Simulation summary

compound, symmetry, case, functional, remark, cell volume per atom [A^3/atom], experimental value
TiSSe, No. 11, -, DFT-LDA, -, 19, -
In3GaSbAs3, Pm, -0.75% biaxial strain in the (001) plane, DFT (PBE), -, 29, -
rutile GeO2, -, +1.6% uniaxial strain parallel to [100], WC, -, 10, unstrained GeO2 (P42/mnm): volume = 9.26 Å³/atom (diffraction)
CoPdSi2, No. 123, -, PET-OMat-S (machine-learned potential), -, 12, -
PbCuTe2, P4/mmm, -, r2SCAN meta-GGA, -, 28, -
Hf4Ta, No. 164, at a pressure of 0.5 GPa, DFT-LDA, -, 20, -
ordered NaTa0.5Nb0.5O3, No. 146, -0.75% biaxial strain parallel to (0001), PET-OMat-S (machine-learned potential), -, 13, -
Mo12Pt2AgAl, P2/m, -2% biaxial strain in the (010) plane, SCAN, -, 15, -
Ga4InAs5, R3m, -, DFT (PBE), -, 25, -
ordered In0.2Ga0.4Al0.4Sb, No. 44, -, PBE+D3(BJ), -, 30, -
Sr2ZnMoO6, No. 225, -1% uniaxial strain parallel to [001], DFT (PBE), -, 13, unstrained Sr2ZnMoO6 (I4/m): volume = 12.46 Å³/atom (diffraction)
SrMn2SbBi, No. 156, -, MACE-MPA-0 (machine-learned potential), -, 29, -
zinc-blende GaAs, -, -, bond-order (force field), -, 23, volume = 22.59 Å³/atom (diffraction)
Cd2As2O7, No. 227, -, MACE-MPA-0 (machine-learned potential), -, 11, "Cd2As2O7 (C2/m): volume = 13.55 Å³/atom (293 K, diffraction)"
ordered GaAs0.5Sb0.5, No. 31, -, DFT (PBEsol), -, 26, -
Ba2CuTe3, P-6, at 8 GPa, DFT (PBE), -, 35, -
Ti8C5, No. 166, +0.5% biaxial strain parallel to (0001), DFT (PBEsol), -, 12, -
ZrTa2Nb3N6, No. 8, -, PET-MAD-S 1.6 (machine-learned potential), -, 11, -
Ga7Te10, R32, -1% biaxial strain in the (0001) plane, PET-MAD-S 1.6 (machine-learned potential), -, 32, unstrained Ga7Te10 (R32): volume = 31.10 Å³/atom (diffraction)
SnPtS4, No. 10, -2% biaxial strain parallel to (100), PBE+D3(BJ), -, 20, -
PtTe2, No. 164, +3% uniaxial strain parallel to [0001], r2SCAN+D3(BJ), -, 25, unstrained PtTe2 (P-3m1): volume = 24.43 Å³/atom (diffraction)
PtNi2GeSi2, No. 25, at a pressure of 8 GPa, PET-OMat-S (machine-learned potential), -, 13, -
stishovite (SiO2), No. 136, -, CHGNet 0.3.0 (machine-learned potential), -, 8, volume = 7.75 Å³/atom (diffraction)
La2MoSbSe2, P-4m2, at 2 GPa, PET-OMat-S (machine-learned potential), -, 26, -
Pd2Ni3, No. 12, spin-unpolarized, WC, -, 12, -
SnCdO2, No. 8, -, rev-vdW-DF2, -, 16, -
cubic SrZrO3, No. 221, at a pressure of 4.5 GPa, DFT (PBEsol), -, 14, SrZrO3 (Pnma) at ambient pressure: volume = 13.79 Å³/atom (diffraction)
Al3P2As, No. 44, -, GFN1-xTB (tight binding), -, 21, -
SbB7N8, No. 187, -, PBE+D3(BJ), -, 11, -
ordered Ga0.5Sc0.5N, No. 115, -, MACE-MPA-0 (machine-learned potential), -, 13, -
Ca3ZrCAs2, No. 187, -, r2SCAN meta-GGA, -, 24, -
CoZn5O6, No. 8, -, r2SCAN meta-GGA, not the ground state, 12, -